We ran HSE06@PBE on GeSi2O6 (No. 21) and found that its calculated band gap is 6.57 eV.

We ran optB88-vdW on AuYH4 (No. 65) and found that its calculated band gap is 0.00 eV.

When CuAgB2C2 (No. 164) is calculated with DFT-PBEsol, the calculated band gap is 0.00 eV.

When Pb4Sn2S4TeSe (Amm2) is calculated with DFT-PBE, the calculated band gap is 0.83 eV.

When HfSiC2 (No. 156) (shear strain of +2.25% between the [1-100] and [0001] directions) is calculated with GW (G₀W₀@PBE), the calculated band gap is 1.56 eV.

When NaBiS2 (sodium bismuth sulfide) (No. 166) is calculated with mBJ, the calculated band gap is 2.32 eV. In the lab, NaBiS2 (alloy, Fm-3m) shows a band gap of 1.4 eV (nanostructure, optical absorption).

When TiSiC2 (P63mc) (+3% uniaxial strain along [0001]) is calculated with PBE0, the calculated band gap is 2.60 eV.

We ran PBE+D3(BJ) on HgCd2S2Se (No. 156) and found that its calculated band gap is 0.18 eV.

We ran hybrid DFT (HSE06) on MgPb2Zn3Se6 (No. 157) and found that its calculated band gap is 1.17 eV.

When Mg3Se2Te (No. 156) (biaxially strained by -1.5% in the (0001) plane) is calculated with mBJ, the calculated band gap is 2.77 eV.

We ran DFT (LDA) on RuIrNiAl (R3m) and found that its calculated band gap is 0.00 eV.

When RbAlH4 (No. 119) is calculated with rSCAN, the calculated band gap is 4.53 eV.